Calculated properties

| Formula | Space group | Case | Theory | Remark | Result | measured |
|---|---|---|---|---|---|---|
| Rb3KZn2Pb2 | Pm | - | WC | doubtful: the gap is so narrow that the bands may be inverted | hole mass (harmonic mean over directions) 0.965 m_e | - |
| K2NaLaF6 | I4/m | +1.5% biaxial strain in the (001) plane | DFT-r2SCAN | doubtful | hole mass (harmonic mean over directions) 4.424 m_e | - |
| C9H10P2 | P2_1 | - | rVV10 | doubtful | hole mass (harmonic mean over directions) 7.012 m_e | - |
| Al6Si5 | R-3c | - | DFT (LDA) | - | hole mass (harmonic mean over directions) 0.344 m_e | - |
| ScPb2TaO6 | P4/mmm | at 16 GPa | DFT-PBEsol | doubtful | hole mass (harmonic mean over directions) 0.427 m_e | - |
| C28H22O2S4 | P2_1/c | 1 GPa | HLE17 | - | hole mass (harmonic mean over directions) 1.602 m_e | - |
| CuYS2 | P-4m2 | - | MGGAC | doubtful | hole mass (harmonic mean over directions) 1.569 m_e | - |
| CsHI2 | I4/mcm | - | DFT-r2SCAN | - | hole mass (harmonic mean over directions) 0.971 m_e | - |
| C18H4F4N4S4 | P-1 | 3 GPa | r2SCAN+D3(BJ) | - | hole mass (harmonic mean over directions) 1.294 m_e | - |
| LiLa2AgO2S2 | P-4m2 | - | vdW-DF-C09 | - | hole mass (harmonic mean over directions) 0.624 m_e | - |
| C20H18 | C2 | - | r2SCAN+D3(BJ) | - | hole mass (harmonic mean over directions) 3.155 m_e | - |
| C5H8F4N2O | C2/c | - | r2SCAN+rVV10 | - | hole mass (harmonic mean over directions) 7.566 m_e | - |
| RbKCu2C4 | P-4m2 | 2 GPa | MGGAC | doubtful | hole mass (harmonic mean over directions) 1.125 m_e | - |
| Mo2W2S7Te | P3m1 | - | GFN1-xTB (tight binding) | doubtful: it relaxed to a cell whose proportions differ from the given one's by over 8% | hole mass (harmonic mean over directions) 0.884 m_e; shear modulus (Hill average) 36.10 GPa; Young's modulus (Hill average) 91.00 GPa; elastic constant C11 189.5 GPa; elastic constant C12 29.03 GPa | - |
| Ba2MgBi2 | Cmc2_1 | [010] axis strained uniaxially by -0.8% | DFT-PBEsol | - | hole mass (harmonic mean over directions) 0.193 m_e; energy relative to the unstrained cell 0.299 meV/atom; uniaxial stress, positive in tension -0.268 GPa | - |
| NaTlIn2ICl3 | Pm | - | DFT (LDA) | - | hole mass (harmonic mean over directions) 1.919 m_e | - |
| ordered Ga0.5Al0.5N | Cm | - | DFT-PBEsol | - | hole mass (harmonic mean over directions) 0.617 m_e | - |
| chalcopyrite AgGaS2 | I-42d | - | SG4 | - | hole mass (harmonic mean over directions) 0.404 m_e | - |
| rhombohedral Ba2BiTaO6 | - | applied [1-100]–[0001] shear of +2.4% | DFT-HSE06 | doubtful | hole mass (harmonic mean over directions) 0.393 m_e | - |
| C6Br6 | P2_1/c | lattice parameters set to C6I6 values | rVV10 | doubtful | hole mass (harmonic mean over directions) 2.146 m_e | - |
| Kr | Fm-3m | at 2 GPa | DFT (LDA) | doubtful | hole mass (harmonic mean over directions) 1.055 m_e | - |
| C10H4N2S2 | P-1 | 2 GPa | r2SCAN+D3(BJ) | - | hole mass (harmonic mean over directions) 1.415 m_e | - |
| Li2HgSnS2Te2 | C2 | - | DFT-PBEsol | - | hole mass (harmonic mean over directions) 0.324 m_e | - |
| PdSiSe3 | C2/m | +2% strain along the [100] axis, no transverse cell relaxation | rev-vdW-DF2 | - | hole mass (harmonic mean over directions) 1.348 m_e; energy relative to the unstrained cell 0.757 meV/atom; uniaxial stress, positive in tension 0.543 GPa | - |
| MgCdC2N4 | R-3m | on the lattice of MgZnC2N4 | mBEEF | - | hole mass (harmonic mean over directions) 1.099 m_e | - |
| Ge5H10N2Te2 | C2/c | 6 GPa | r2SCAN+rVV10 | doubtful | hole mass (harmonic mean over directions) 0.973 m_e | - |
| Sr2TeI2 | P-3m1 | - | r2SCAN+D3(BJ) | - | hole mass (harmonic mean over directions) 0.694 m_e; median energy of the optical transitions 6.521 eV | - |
| monoclinic GaTe | C2/m | - | DFT-r2SCAN | - | hole mass (harmonic mean over directions) 0.374 m_e | hole mass 0.6 m_e (single crystal, density-of-states mass from a fit to Hall data) |
| In7GaSe4S4 | P3m1 | +3% (0001) biaxial strain, out-of-plane dimension fixed | r2SCAN+D3(BJ) | - | hole mass (harmonic mean over directions) 0.336 m_e; energy relative to the unstrained cell 14.41 meV/atom; mean in-plane stress, positive in tension 2.706 GPa | - |
| BaRa2Sc3Si3H3 | R3 | - | LAK | - | hole mass (harmonic mean over directions) 1.148 m_e | - |
| Al4Si3GeO14 | R-3m | - | DFT-r2SCAN | - | hole mass (harmonic mean over directions) 1.205 m_e; median energy of the optical transitions 12.83 eV | - |
| KHg2Cl5 | Immm | - | DFT-HSE06 | doubtful | hole mass (harmonic mean over directions) 2.645 m_e | - |